Calculated properties

When an isolated sheet of tolbachite (copper(II) chloride) [C2/m, #12] (thickness 1 layer) is calculated with DFT-LDA, the maximum spin magnetic moment on a single atom is 0.000 μB. We ran DFT (PBEsol) on the neutral point defect Mg_S in MgSO4 (magnesium sulfate) [Cmcm, #63] (36 atoms per supercell) (remark: doubtful: two programs disagree under PBEsol) and found that its maximum spin magnetic moment on a single atom is 0.821 μB. When a (0001)-oriented surface of Fe4Co [R-3m, #166] (12.3 Å thick layer) is calculated with DFT (PBE), the maximum spin magnetic moment on a single atom is 2.846 μB. When a neutral Se vacancy in HfSSe [P-3m1] (24-atom cell) is calculated with HSEsol, the maximum spin magnetic moment on a single atom is 0.066 μB. When a sheet of MnBi2Te4 [R-3m] (1 layer) is calculated with PBE+U, the maximum spin magnetic moment on a single atom is 4.494 μB. When the (010) surface of HfTiVN3 [Imm2] (6.5 Å film) is calculated with optB88-vdW (remark: doubtful), the maximum spin magnetic moment on a single atom is 0.001 μB. When an isolated sheet of CrPS4 (chromium thiophosphate) [C2/m, #12] (2-layer-thick film) is calculated with DFT-LDA, the maximum spin magnetic moment on a single atom is 2.895 μB. We ran DFT (PBEsol) on Ni [Fm-3m] and found that its maximum spin magnetic moment on a single atom is 0.674 μB. Experiment gives it an ordered moment of 0.6 μB (for Ni, reduced to saturation at 0 K). We ran DFT-LDA on La2TiBiO6 [R3, #146] and found that its maximum spin magnetic moment on a single atom is 0.740 μB. We ran DFT (PBEsol) on a neutral W vacancy in a sheet of WTe2 (36-atom cell) and found that its maximum spin magnetic moment on a single atom is 0.093 μB. We ran DFT (r2SCAN) on the neutral point defect V_P in chalcopyrite zinc tin phosphide [I-42d, #122] (32 atoms per supercell) and found that its maximum spin magnetic moment on a single atom is 0.086 μB. We ran optB88-vdW on the neutral point defect Ga_Te (next to 3 Ga) in a sheet of ordered Ga0.5Al0.5Te (-0.8% in-plane biaxial strain, 36-atom supercell) and found that its maximum spin magnetic moment on a single atom is 0.212 μB.